Simulation summary

1. La2Sn2O7 (space group Fd-3m): DD-RSH-CAM with spin-orbit coupling calculated DD-RSH-CAM direct–fundamental gap difference E_g,dir − E_g 0.00 eV
2. cadmium metavanadate (space group Pbcn): r²SCAN r2SCAN-BTE κ_l ∥ a at 300 K 2.48 W/(m·K), r2SCAN lattice thermal conductivity κ_L in the b direction at 300 K from the phonon Boltzmann equation 2.00 W/(m·K), lattice thermal conductivity κ_L in the c direction at 300 K from the phonon BTE with the r2SCAN functional 4.25 W/(m·K), MFP below which phonons contribute 50% of κ_lat at 300 K (r²SCAN, BTE) 12.4 nm, κ_L (avg., isotopically pure, 300 K, r2SCAN-BTE) 2.94 W/(m·K), four-phonon scattering rate of heat-carrying phonons normalized to their total rate at 300 K (Boltzmann equation, r2SCAN functional) 9.0 %
3. Bi2CoFeO6 (space group P4mm): HSE06 calculated direct gap E_g^dir 3.12 eV
4. Ga2Ge2O7 (space group C2/c): HSE06 net magnetization 0.0 μB/atom
5. KN7O2Si6 (space group Cm): r2SCAN with the gap of HSE06, with independent particles k (film, λ = 193 nm) 0.06, film refractive index at 193 nm 2.24
6. In5La3O12 (space group Ia-3d): r2SCAN+rVV10 formation enthalpy -2.6 eV per atom
7. InLa3Te6 (space group Pnnm): r2SCAN+rVV10 compression modulus 51 GPa
8. GeSiTe3 (space group P-31m): HSE06 with spin-orbit coupling E_g (HSE06+SOC) 0.00 eV, HSE06 topologically non-trivial gap 0.00 eV
9. aluminum arsenide: PBEsol, with the gap widened to HSE06's high-frequency dielectric constant with the band gap corrected to the HSE06 value 8.4, static dielectric constant with the band gap corrected to the HSE06 value 10.4
10. O4SbY (space group P2_1/c): DD-RSH-CAM with spin-orbit coupling calculated energy band gap 5.7 eV
11. AuOSc3(101) (space group Imma): r2SCAN+rVV10 surface energy 1.8 J m-2
12. Cu2CdSnSeS3 (space group Cm): r²SCAN r2SCAN electron-phonon coupling constant λ at a doping of 0.1 holes per atom 0.19, r2SCAN ω_ln for hole doping of 0.1 per atom 12.4 meV, superconducting T_c from an anisotropic r2SCAN calculation at a hole concentration of 0.1 per atom 0.0 K, r2SCAN superconducting transition temperature at a doping of 0.1 holes per atom 0.0 K
13. Ba4Ta25O40 (space group P2/m), (001) surface: r²SCAN work function 4.2 eV
14. AlGeY(130) (space group Cmcm): r²SCAN surface energy 1.0 J m-2
15. Bi4CaO9 (space group Cmc2_1): r2SCAN+rVV10 formation enthalpy -1.5 eV per atom
16. 3R-indium monoselenide(0001): r2SCAN+rVV10 surface energy 0.1 J m-2
17. Be2Te3Zn (space group Cc): r2SCAN+rVV10 formation enthalpy -0.5 eV per atom
18. aluminum chloride(001) (space group C2/m): r2SCAN+rVV10 valence band maximum below the vacuum level 8.1 eV
19. Ga2GeN4Zn(103) (space group I-42m): r2SCAN+rVV10 surface energy 2.6 J m-2
20. MgCd2ZnSe4 (space group I-42m): HSE06 calculated direct gap E_g^dir 2.19 eV
21. BaGeHIn (space group P3m1): phonons at Γ and the response to a field (r2SCAN) static dielectric constant ε_s (AMSET input) 22.9, ħω_po 28 meV
22. nickel gallate (space group Imma): HSE06 calculated energy band gap 3.1 eV; vs experimental value: NiGa2O4 (alloy, Fd-3m): band gap = 3.8 eV (film, spectroscopic ellipsometry)
23. InGa3O6 (space group P-1): r2SCAN+rVV10 shear modulus of elasticity 70 GPa, elastic modulus (E) 184 GPa
24. Ge2Sb4Sr3 (space group P2_1/c): r2SCAN+rVV10 compression modulus 38 GPa
25. TaZnGa2 (space group P4/mmm): r²SCAN formation enthalpy -0.1 eV per atom
26. As2Mg2Zn (space group P3m1): harmonic phonons in HSE06 (as a correction to r2SCAN's) HSE06 mean phonon frequency ⟨ω⟩ 167 cm^-1, HSE06 zero-point energy 31.1 meV atom⁻¹, HSE06 frequency of the lowest cell-doubling zone-boundary mode (imaginary modes shown as negative) 44 cm^-1, HSE06 maximum phonon frequency ω_max 322 cm^-1, rms vibrational amplitude of zinc along a single axis at 0 K with the HSE06 hybrid functional 0.04983 Å
27. cubic barium stannate (space group Pm-3m): HSE06 calculated energy band gap 2.6 eV; vs experimental value: band gap = 3.0 eV
28. Ag3Hg2In3Te8 (space group P-4): r²SCAN κ_L along the highest-κ direction at 300 K (r2SCAN, BTE) 0.90 W/(m·K)
29. Ca2Ge3O8 (space group C2/m), temperature: 300: Boltzmann equation in the hybrid HSE06 orientationally averaged κ_ph at T = 300 K from the BTE with HSE06 force constants 7.52 W/(m·K), lowest directional lattice thermal conductivity at 300 K from the Boltzmann transport equation with HSE06 6.19 W/(m·K), κ_ph anisotropy ratio (max/min, 300 K, HSE06-BTE) 1.59, mean frequency-normalised phonon linewidth at 300 K from HSE06 Boltzmann transport 2.52 %, HSE06 BTE fraction of phonon thermal conductivity arising from intermode tunneling at 300 K 6.51 %
30. In2MoO6 (space group P4_2/mnm): an optimally tuned hybrid (PBE-based, with a spin-orbit correction) calculated energy difference ΔE_g between the smallest direct and fundamental band gaps using the optimally tuned (OT) hybrid 0.00 eV
31. MgNiGe2O6 (space group C2/c): r²SCAN formation enthalpy -2.0 eV per atom
32. GeN2Sc3 (space group P6_3/mmc): Boltzmann equation in r2SCAN relative coherence contribution to the lattice thermal conductivity at 300 K (BTE, r2SCAN) 2.78 %, mean phonon Γ/ω at 300 K (r2SCAN BTE) 2.22 %